Calculated properties

When IrIn4 (Im-3m) is calculated with DFT-PBEsol, the V/N is 23.9 Å³/atom.
We ran r²SCAN+SOC on the Ti-Ru-Ni-Bi compound Ti2RuNiBi2 (I-42d) ((001) in-plane biaxial strain of +0.8%) and found that its V/N is 19.5 Å³/atom.
When Mo2NiCuAl4 (Amm2) is calculated with PET-OMat-S (machine-learned potential), the V/N is 14.0 Å³/atom.
When Sc3InGa2Al4As10 (C2) is calculated with DFT (r2SCAN), the V/N is 25.0 Å³/atom.
When Y3As2Bi (P-3m1) is calculated with DFT (r2SCAN), the V/N is 26.8 Å³/atom.
We ran DFT (r2SCAN) on MgAg2F8 (magnesium silver fluoride) (I422) and found that its V/N is 12.7 Å³/atom.
When In3AlAs2Sb2 (P3m1) is calculated with DFT (r2SCAN), the V/N is 30.3 Å³/atom.
When the Ti-Ni-Ag compound Ti4NiAg (P4/mmm) ((110) in-plane biaxial strain of +1%) is calculated with DFT-PBEsol, the V/N is 15.5 Å³/atom.
We ran DFT-PBEsol on Cd2SiGeO6 (R3) and found that its V/N is 10.9 Å³/atom.
We ran DFT (r2SCAN) on Pb3BeSSe3 (Cm) and found that its V/N is 27.8 Å³/atom.
When BaSrHg2Sb2 (P-3m1) is calculated with DFT (r2SCAN), the V/N is 32.2 Å³/atom.
We ran r²SCAN+D3(BJ) on the Y-Zn-Sn compound YZnSn (P63/mmc) and found that its V/N is 22.1 Å³/atom.
Experimentally, C18H14O2S2 (P-1) at ambient pressure has a volume of 10.94 Å³/atom (293 K, diffraction). When C18H14O2S2 (P-1) (pressure: 1 GPa) is calculated with HSE06+D3(BJ), the V/N is 9.7 Å³/atom.
When FeSi (iron silicide) (P21/c) (ε_[100] = +0.8%, uniaxial) is calculated with DFT (r2SCAN), the V/N is 10.9 Å³/atom.
We ran PET-OMat-S (machine-learned potential) on InBP2 (P3m1) and found that its V/N is 18.1 Å³/atom.
When Mg2HgZnTe4 (magnesium mercury zinc telluride) (Pm) is calculated with DFT (r2SCAN), the V/N is 32.8 Å³/atom.
When Co4Ni5In (P4/mmm) is calculated with DFT (r2SCAN), the V/N is 11.7 Å³/atom.
When Hf3NbC2Si2 (P3m1) is calculated with DFT (r2SCAN), the V/N is 15.0 Å³/atom.
When ordered ScAs0.5Sb0.5 (Imma) is calculated with DFT (r2SCAN), the V/N is 23.0 Å³/atom.
We ran DFT (r2SCAN) on Mg4ZnS5 (R3m) and found that its V/N is 22.0 Å³/atom.
We ran DFT (r2SCAN) on PbCd2ZnSe4 (lead cadmium zinc selenide) (Pm) (ordered Pm structure with 62% unlike-atom pairs) and found that its V/N is 28.5 Å³/atom.
We ran hybrid DFT (HSE06) on KAcCl4 (potassium actinium chloride) (R-3m) and found that its V/N is 32.3 Å³/atom.
When FeRh4AgGa2 (P4/mmm) is calculated with DFT-PBEsol, the V/N is 13.7 Å³/atom.
We ran MEAM (force field) on the Ti-Ni compound Ti5Ni3 (P4/mmm) ((001) in-plane biaxial strain of -2.4%) and found that its V/N is 14.0 Å³/atom.